Within r2SCAN+rVV10, calcium niobium oxynitride (CaNbO$_{2}$N) in P4bm is found to have a theoretical least direct gap of 1.88 eV. Within r2SCAN, from the optical spectrum, AlPt$_{3}$Mg$_{2}$Ge$_{3}$ in I$\bar{4}$m2 is found to have a plasma energy of the free electrons of 6.21 eV. Within r2SCAN+rVV10, BeMgN in R$\bar{3}$m is found to have a width of the clear window above the lowest plasmon of 1.28 eV, a width of the hyperbolic range of photon energy of 1.58 eV, a chroma C* of 8, a lightness L* of 80, a redness a* of -2 and a yellowness b* of 8. Within r2SCAN, AgAsS$_{2}$ in Cc is found to have a density of 4.80 g/cm³ and a cohesive energy of 3.05 eV/atom. In experiments on AgAsS2 (smithite, C2/c), the density is 4.88 g/cm³ (directly measured on mineral). Within r2SCAN+rVV10, PdIBr in P21/c is found to have a density of 6.02 g/cm³, an energy above competing phases of 0 meV/atom and a cohesive energy of 2.80 eV/atom. defect chalcopyrite Al$_{2}$HgS$_{4}$ was studied in HSE06, where its theoretical band gap equals 3.22 eV. Within r2SCAN, Sr$_{3}$N in P6$_{3}$/mcm is found to have a least plasma energy over polarisations of 2.66 eV, a share of sunlight that a flat surface absorbs of 51 %, a plasmonic quality −ε1/ε2 at 633 nm of 0.24, a reflectance at 633 nm of 28 % and a contrast of the reflectance between polarisations at 633 nm of 29 points. Within HSE06, Mg$_{2}$ThGe$_{2}$ in P$\bar{3}$m1 is found to have a theoretical least direct gap of 0.57 eV. TiPd$_{2}$Te$_{2}$ in P$\bar{4}$m2 was studied in PBEsol, of the electrons alone, at long wavelengths, where its refractive index equals 4.714 and its birefringence equals 0.413. Within r2SCAN+rVV10, SnNa$_{3}$S$_{3}$ in C2/m is found to have a volume of 25.5 Å³/atom. Sr2MgWN4 in I-4 was studied in r2SCAN, where its theoretical Kane energy of the transition across the least direct gap equals 0.81 eV. rubidium fluorosilicate (Rb$_{2}$SiF$_{6}$) in Fm$\bar{3}$m was studied in HSE06, where its theoretical least direct gap equals 9.80 eV. Within HSE06, AgK$_{3}$F$_{4}$ in Pm$\bar{3}$m is found to have a theoretical band gap of 4.07 eV. Within r2SCAN+rVV10, Ti$_{2}$BeN$_{3}$ in P6$_{3}$mc is found to have an energy of formation of -1.65 eV/atom. Within r2SCAN+rVV10, CeCl2F6 in C2 is found to have an energy of formation of -2.36 eV/atom. Within r2SCAN, CdAl2Se4 in Fd-3m is found to have a volume of 22.9 Å³/atom. Experiment gives CdAl2Se4 (I-4) a volume of 25.20 Å³/atom (diffraction). Within r2SCAN+rVV10, MoO$_{3}$·H$_{2}$O in C2 is found to have an energy of formation of -1.64 eV/atom. Experiment gives H2MoO4 (white, P-1) a formation enthalpy of -1.549 eV/atom (298 K). Within r2SCAN, In$_{7}$Sr in P4/mmm is found to have a net moment of 0.00 μB/atom. Within r2SCAN with the coupling to phonons, Pd$_{2}$TiCa in P4/mmm is found to have a Sommerfeld coefficient γ in r2SCAN of 8.99 mJ/(mol K²). Within HSE06, LuCuSeS in P3m1 is found to have a theoretical least direct gap of 2.67 eV. Within r2SCAN with spin-orbit coupling, NaCl-type tin monoselenide is found to have an inversion energy by r2SCAN (negative if inverted) of -0.59 eV. Pt$_{2}$BaB$_{2}$ in Cmcm was studied in r2SCAN, where its net moment equals 0.00 μB/atom. Within r2SCAN, GaMg$_{2}$ScY$_{2}$ in P4/mmm (remark: the magnetic order is undecided) is found to have a largest atomic moment of 0.19 μB, a magnetisation of 0.00 T, a size of the spin polarisation at Fermi level of 0.0 % and a lead of parallel spins over the best other order of -1 meV per magnetic atom. Within r2SCAN, stannite HgCu$_{2}$GeS$_{4}$ in I$\bar{4}$2m is found to have a lowest frequency by r2SCAN among the optical phonons at the zone's centre and the waves that double the cell of 36 cm⁻¹.